formula  space group  case  expt.  theory  remark  result
TaMoCo3Al7  P1  Pb substituting for Al (next to 10 Al, 1 Mo and 1 Ta), 1 in 21  -  optB88-vdW  doubtful: it includes the strain energy of another functional's geometry  substitution energy 2.18 eV
ZrLaNO2  Pnma  sulfur substituting for nitrogen, on 1 of 8 sublattice sites  undoped ZrLaNO2 (Pnma): band gap 2.8 eV  r2SCAN+D3(BJ)  -  calculated widest gap near the Fermi level 2.057 eV; calculated gap between filled and empty levels 0.000 eV
PtSr2H4  I4/mmm  neutral platinum self-interstitial, 35-atom supercell, elemental reference states  -  r2SCAN  -  formation energy -0.29 eV
Pt3RhV2  Pmm2  (110) surface, 6.6 Å slab  -  PBEsol  -  work function 5.21 eV
IrNaS2  P-3m1  (11-20) surface, 9.1 Å slab  -  HISS  -  ionization potential 5.38 eV
AuInAs2  C2/m  -  -  r2SCAN  -  shortest distance between two atoms 2.477 Å
ScAuSnS2Se  Cmcm  (010) surface, 14.0 Å film  -  r2SCAN+SOC  -  electron affinity 3.88 eV
AgIrBa2N  P4/mmm  neutral nitrogen vacancy, 30-atom supercell, elemental reference states  -  PET-OMAD-S (machine-learned potential)  -  formation energy 3.46 eV
Ga2TiZr2  P4/mbm  (100) surface, 10.5 Å slab  -  r2SCAN  -  work function 3.78 eV
Ta2Zr13Hf9N24  P3  two widely spaced dopants  -  r2SCAN+SOC  doubtful: it includes the strain energy of another functional's geometry  interaction energy of the pair (negative for attraction) -0.042 eV
ZnAg4La  F-43m  zirconium substituting for lanthanum, on 1 of 4 sublattice sites  -  vdW-DF3-opt2  doubtful: it includes the strain energy of another functional's geometry  substitution energy 1.69 eV
GaCuPd2Sc4  R-3m  aluminum substituting for gallium, on 1 of 4 sublattice sites  -  HSE06  -  substitution energy 0.37 eV
ordered ZrS0.4Se1.6  P-1  antimony substituting for sulfur, on 1 of 4 sublattice sites  -  rVV10  -  substitution energy 2.89 eV
α-RuP4  -  (010) surface, 9.3 Å slab  -  r2SCAN+rVV10  -  ionization potential 5.39 eV
ErRbO2  R-3m  -  -  r2SCAN  -  largest spin moment on one atom 2.860 μB
MnLa4OSe6  P63mc  sulfur substituting for selenium (5-fold site), on 1 of 12 sublattice sites  -  PBEsol+DMFT  -  largest lasting moment of a d shell in the paramagnet 4.767 μB; largest instantaneous moment of a d shell 4.793 μB